DFT results

At the SOGGA level, Y₂CoNi₄Si₃ [P4̄m2, No. 115] (+1% uniaxial strain along [100]) shows a cell volume per atom of 14.3 A^3/atom. At the MACE-MPA-0 (machine-learned potential) level, Zr₆IrSb₂ [P6̄2m, No. 189] (+1.2% biaxial strain in the (0001) plane) shows a cell volume per atom of 21.9 A^3/atom. At the HSE06 hybrid DFT level, NiAs-type IrSn (+1.5% biaxial strain in the (11-20) plane) shows a cell volume per atom of 19.4 A^3/atom. Experiment gives unstrained IrSn (P63/mmc) a volume of 19.05 Å³/atom (diffraction). At the DFT (PBEsol) level, OsSn₂ [I4/mcm, No. 140] (+1.5% uniaxial strain along [100]) shows a cell volume per atom of 19.6 A^3/atom. According to SevenNet-0 (machine-learned potential), pyrite-type PbO₂ (+1% uniaxial strain along [111]) has a cell volume per atom of 13.6 A^3/atom. When unstrained PbO2 (P42/mnm) is measured, the volume is 13.88 Å³/atom (diffraction). At the r2SCAN meta-GGA level, AgSn₂Se₃ [C2/m, No. 12] (Immm order) shows a cell volume per atom of 24.4 A^3/atom. At the DFT (PBEsol) level, Mn3FePd4 [P2/m] shows a cell volume per atom of 14.0 A^3/atom. At the HSE06 hybrid DFT level, FeRu₅Si₄ [P4/mmm, No. 123] (remark: not the ground state) shows a cell volume per atom of 12.4 A^3/atom. At the EAM (force field) level, CoPt12Ni3 [P4/mmm] shows a cell volume per atom of 13.9 A^3/atom. At the DFT (PBEsol) level, TaNbCo₃Ni₃ [Amm2, No. 38] shows a cell volume per atom of 11.7 A^3/atom. According to DFT (PBEsol), NbRu₄Al₃ [Cmmm, No. 65] (+1.6% biaxial strain in the (100) plane) has a cell volume per atom of 14.0 A^3/atom. At the HSE06 hybrid DFT level, Lu₂Si₂O₇ [C2/m, No. 12] shows a cell volume per atom of 12.6 A^3/atom. In the lab, it shows a volume of 12.51 Å³/atom (293 K, diffraction). At the PET-OMat-S (machine-learned potential) level, Fe₂Co₇Pt₃ [Cm, No. 8] shows a cell volume per atom of 12.4 A^3/atom. At the Stillinger-Weber (force field) level, ZnSe [P42/mnm] (+0.75% biaxial strain in the (100) plane) shows a cell volume per atom of 25.3 A^3/atom. As measured, unstrained ZnSe (F-43m) has a volume of 22.55 Å³/atom (diffraction). At the DFT-LDA level, Co₂Ag₃Al₃ [P4/mmm, No. 123] (at 5 GPa) shows a cell volume per atom of 13.1 A^3/atom. At the SevenNet-0 (machine-learned potential) level, ordered Al₂BiSe₀.₅S₀.₅ [I4̄m2, No. 119] shows a cell volume per atom of 22.7 A^3/atom. According to PET-OMat-S (machine-learned potential), YRh₂P₂ [P4/nmm, No. 129] (-2% uniaxial strain along [001]) has a cell volume per atom of 16.0 A^3/atom. At the DFT (PBEsol) level, LiAgSn2Te2F2 [P-4m2] shows a cell volume per atom of 20.8 A^3/atom. At the HSE06 hybrid DFT level, Ti₃GaN₂ [P6₃/mmc, No. 194] (at 5 GPa) shows a cell volume per atom of 11.3 A^3/atom. At the r2SCAN+rVV10 level, Pt₅NiAs [P4/mmm, No. 123] shows a cell volume per atom of 15.3 A^3/atom. At the r2SCAN meta-GGA level, PdCo₃Ni₃ [R3m, No. 160] shows a cell volume per atom of 11.4 A^3/atom. At the HSE06+D3 level, C₆H₆N₄O₂ [P1̄, No. 2] (at 2 GPa) shows a cell volume per atom of 8.4 A^3/atom. When C6H6N4O2 (P-1) at ambient pressure is measured, the volume is 9.31 Å³/atom (153 K, diffraction). At the r2SCAN meta-GGA level, La₂CuO₄ [Cmce, No. 64] (+1% biaxial strain in the (001) plane) shows a cell volume per atom of 13.7 A^3/atom. When unstrained La2CuO4 (Cmce) is measured, the volume is 13.63 Å³/atom (diffraction). According to DFT (PBEsol), TiGeO4 [I-4] (-0.75% biaxial strain in the (001) plane) has a cell volume per atom of 20.8 A^3/atom.